Formula & Space group & System & Method & Remark & Result & experimental value \\
\hline
monoclinic Ti2Nb2N3 (titanium niobium nitride) & C2/m & - & PBEsol & - & average DOS within approximately ±0.2 eV of the Fermi level 0.465 states/eV per atom; Hill shear modulus 133.5 GPa; Young's modulus (Voigt–Reuss–Hill average) 342.6 GPa; Hill-averaged Poisson ratio 0.283; polycrystalline longitudinal sound velocity 7.976 km/s; polycrystalline transverse sound velocity 4.389 km/s & - \\
Pt4Cu & I4/mmm & - & r2SCAN+SOC & - & heat of formation -0.06 eV per atom & - \\
tetragonal LiCu2BiS4 (lithium copper bismuth sulfide) & I-42m & - & WC & - & heat of formation -0.39 eV per atom & - \\
rhombohedral BiAsSe3 & R3m & at 3 GPa & sX-LDA & - & theoretical smallest valence-to-conduction band gap at the same k-point 0.357 eV & - \\
cubic Ti-Ta-Mn-Ni compound TiTaMnNi & F-43m & on the lattice of TiTaMnIr & HSE06 & - & lowest Γ-point phonon frequency excluding acoustic modes (imaginary reported as negative) 187.5 cm-1 & - \\
triclinic Cu2C4N2H4IBr & P1 & - & PET-MAD-S 1.6+D3(BJ) (machine-learned potential) & - & heat of formation -0.13 eV per atom & - \\
monoclinic Sc2CrS4 (scandium chromium sulfide) & C2/m & - & PET-OMat-S (machine-learned potential) & - & heat of formation -1.47 eV per atom & - \\
Mg2ZnSSe2 & Imm2 & - & PBEsol & - & lowest Γ-point phonon frequency excluding acoustic modes (imaginary reported as negative) 65.24 cm-1; mean electronic dielectric constant ε_∞ 5.242; directionally averaged long-wavelength refractive index 2.289 & - \\
monoclinic V2Mg2I3Br5 & Cm & - & rVV10 & not the ground state & average volume per atom 29.3 A^3/atom & - \\
Sr3SSe2 & P-3m1 & - & HSE06 & - & theoretical electronic band gap 3.16 eV & - \\
tetragonal In3BN2P2 & P-4m2 & - & PBEsol & - & average DOS within approximately ±0.2 eV of the Fermi level 0.121 states/eV per atom & - \\
tetragonal cadmium thioaluminate (CdAl2S4) & P-42m & on the lattice of MgAl2S4 & r2SCAN & without LO-TO splitting & highest Γ-point phonon frequency 484 cm-1 & CdAl2S4 (I-4): highest zone-centre phonon 447 cm⁻¹ (at room temperature, by Raman scattering, on a single crystal) \\
NiAuTe & F-43m & - & HSE06 & - & average DOS within approximately ±0.2 eV of the Fermi level 0.373 states/eV per atom; avg. Fermi velocity v_F 8.483 10⁵ m/s & - \\
tetragonal magnesium indium sulfide (MgIn2S4) & I-42m & - & r2SCAN & without LO-TO splitting & highest Γ-point phonon frequency 343 cm-1 & - \\
tetragonal Co5SbTe2 & I4/mmm & - & r2SCAN+rVV10 & - & lowest Γ-point phonon frequency excluding acoustic modes (imaginary reported as negative) 81.78 cm-1 & - \\
cubic PdSi2 (palladium silicide) & Fm-3m & on the lattice of NiSi2 & HSE12+SOC & - & average DOS within approximately ±0.2 eV of the Fermi level 0.194 states/eV per atom; avg. Fermi velocity v_F 7.413 10⁵ m/s & - \\